Compound & Space group & System & Theory & Remark & Result & expt. \\
\hline
rhombohedral ordered Sn₀.₅Ge₀.₅Se₀.₅Te₀.₅ & R3m & - & DFT-PBEsol & doubtful & harmonic mean of the directional hole effective masses 0.187 m0 & - \\
trigonal Si₂Ge₅C & P3m1 & - & DFT-PBE & doubtful: it includes the strain energy of another functional's geometry & formation enthalpy 0.31 eV atom⁻¹ & - \\
monoclinic sodium hydroxide & - & - & DFT-PBEsol & - & calculated minimum direct band gap 2.988 eV & - \\
V3WNi2C & Fd-3m & - & DFT-PBE & - & V/N 12.1 A^3/atom & - \\
orthorhombic LuYAl₂O₆ & Imm2 & - & DFT-r2SCAN & doubtful & harmonic mean of the directional hole effective masses 1.072 m0 & - \\
trigonal NbTi₂W₃N₆ & P3m1 & 7.5 GPa & DFT-PBEsol & - & DOS within ~0.4 eV of EF 0.389 states/eV per atom & - \\
orthorhombic sodium magnesium fluoride & Pnma & ε_[100] = +1.5%, uniaxial & DFT-r2SCAN & - & me* 0.55 m0 & - \\
cubic ordered Ga₀.₅Al₀.₅ & Pm3̄m & - & PET-OMAD-S (machine-learned potential) & - & total-energy difference E − E_Cmmm 54.07 meV per atom & - \\
tetragonal LaScAl₂O₆ & P4/mmm & - & DFT (LDA) & - & elastic stiffness c13 129.7 GPa; elastic stiffness c33 404.9 GPa; elastic stiffness c44 130.2 GPa & - \\
tin monosulfide & - & nanosheet, +3% in-plane biaxial strain & DFT (LDA) & - & elastic strain energy 11.77 meV per atom; average in-plane stress σ2D (+ tensile, − compressive) 1.505 N/m & - \\
LaNbC2 & P4/mmm & on the lattice of ScNbC2 & DFT (LDA) & - & DOS within ~0.2 eV of EF 0.282 states/eV per atom; average band velocity magnitude at EF 5.335 10⁵ m/s & - \\
zinc-blende gallium antimonide & F4̄3m & - & optB88-vdW & doubtful & arithmetic mean of the Voigt and Reuss shear moduli 27.23 GPa; Young's modulus E in the Hill approximation 67.41 GPa; elastic stiffness c11 68.41 GPa; elastic stiffness c12 30.03 GPa; elastic stiffness c44 34.44 GPa; Poisson's ratio (Voigt–Reuss–Hill average) 0.238 & shear modulus 34.2 GPa (isotropic average of measured elastic constants), Young's modulus 76 GPa (sphalerite), C11 88.4 GPa (cubic, single crystal), C12 40.3 GPa (at 298 K, from ultrasonic wave velocities), C44 43.24 GPa (single crystal, 293 K, ultrasonic), Poisson's ratio 0.3 (sphalerite) \\
SrAl2SnO6 & P4/mmm & - & rigid-ion Morse (force field) & without LO-TO splitting & highest optical phonon frequency at Γ 849 1/cm & - \\
LuYOsMg & F-43m & - & DFT-PBEsol & - & formation enthalpy -0.16 eV atom⁻¹ & - \\
CuAu-ordered GaAlN2 & P-4m2 & +1.5% biaxial strain in the (110) plane & DFT-PBEsol & - & ε(0) 9.5 & - \\
orthorhombic silver copper sulfide & Cmcm & biaxial ε∥ = -2.4%, (010) plane & PET-OMAD-S+D3(BJ) (machine-learned potential) & doubtful: it relaxed to a cell whose proportions differ from the given one's by over 8%; without LO-TO splitting & highest optical phonon frequency at Γ 329 1/cm & - \\